| crystal | symmetry | system | functional | V/N [Å^3/atom] | experiment |
|---|---|---|---|---|---|
| rocksalt SnAs | - | at 4.5 GPa | r2SCAN meta-GGA | 22.5 | - |
| InAlP2 | P3m1 | -3% biaxial strain in the (0001) plane | GFN1-xTB (tight binding) | 22.8 | - |
| BaAgBi | P63/mmc | - | PET-OMAD-S (machine-learned potential) | 32.1 | volume 32.17 Å³/atom (293 K, diffraction) |
| 2H-Si$_{0.5}$Ge$_{0.5}$ | - | - | DFT (PBEsol) | 21.2 | - |